At the LAK level, MgYCu (P-62m) shows a density of states within about 0.4 eV of the Fermi level of 0.776 states/eV per atom.
At the GAM level, nickel tantalate (P4_2/mnm) shows a largest spin moment on one atom of 1.549 μB. When it is measured, the ordered moment is 1.93 μB (for Ni, at 2 K, by neutron diffraction, on a powder).
At the DFT (r2SCAN) level, phosphorus replacing carbon (P_C) (site 2 of 3) in GaSi3C3N (Pm) (1/12 substitution) shows a lattice constant a of 5.154 Å, a lattice constant b of 3.134 Å, a lattice constant c of 5.411 Å, a mean distance from the doped site to its 4 nearest neighbours of 2.177 Å and a change in volume per atom of 3.892 %.
At the r²SCAN+SOC level, a neutral titanium-on-palladium antisite (Ti_Pd) (site 2 of 4) in YTi2Pd9 (P4/mmm) (24-atom cell, μ_i = μ_i(pure element)) (remark: doubtful: it includes the strain energy of another functional's geometry) shows a formation energy of 1.0 eV.
According to MACE-MPA-0 (machine-learned potential), a (1 1 0)-oriented Heusler HfPd2Sn surface (Fm-3m) (t_film = 6.9 Å) has a surface energy of 1.1 J/m2.
At the AM05 level, a neutral ruthenium-on-tungsten antisite (Ru_W) in TiNbWRu (Pmmm) (32-atom cell, μ_i = μ_i(pure element)) (remark: doubtful: it includes the strain energy of another functional's geometry) shows a formation energy of -0.9 eV.
According to DFT (PBEsol), In substituting for Mg in MgLa2Ir3Ge4 (P-4m2) (1 in 4) has a density of states within about 0.4 eV of the Fermi level of 0.587 states/eV per atom.
At the DFT (PBEsol) level, vanadium replacing tin in IrSn (P-3m1) (1/18 substitution) shows a substitution energy of 0.7 eV.
According to DFT (r2SCAN), N substituting for O (site 4 of 4) in CsBiNb2O7 (Pmc21) (1 in 28) has a lattice constant a of 11.54 Å, a lattice constant b of 5.432 Å, a lattice constant c of 5.511 Å, a mean distance from the doped site to its 2 nearest neighbours of 2.094 Å and a change in volume per atom of 0.537 %.
At the DFT (r2SCAN) level, a (1 1 0)-oriented PdZn8 surface (I4/mmm) (t_film = 11.5 Å) shows a calculated band gap of 0.0 eV.
According to DFT (PBEsol), AgCu2AuSn2 (Cmcm) has an elastic Debye temperature of 209.7 K.
At the DFT-LDA level, a (1 1 0)-oriented Sc2IrAl surface (P4/mmm) (t_film = 11.6 Å) (remark: doubtful: it includes the strain energy of another functional's geometry) shows a surface energy of 1.6 J/m2.
At the TM level, La2HfRuAs2O2 (P-4m2) shows a volume of 19 Å³/atom.
At the SCAN+rVV10 level, Ag4Cu3 (I4/mmm) (remark: doubtful: it includes the strain energy of another functional's geometry) shows a formation energy of 0.0 eV/atom.
At the DFT-LDA level, As substituting for S (site 1 of 2) in Ag2Ga2S3Te (C2) (1 in 12) (remark: doubtful) shows a net spin moment of the cell of 0.211 μB and a largest spin moment on one atom of 0.071 μB.
According to DFT (PBEsol), Fe5Ir (Cmmm) has a density of states within about 0.2 eV of the Fermi level of 0.924 states/eV per atom, a spin polarisation near the Fermi level of 22.27 %, a shear modulus (Hill average) of 96.07 GPa, a Young's modulus (Hill average) of 249.6 GPa, a largest spin moment on one atom of 2.535 μB and a Poisson's ratio (Hill average) of 0.299.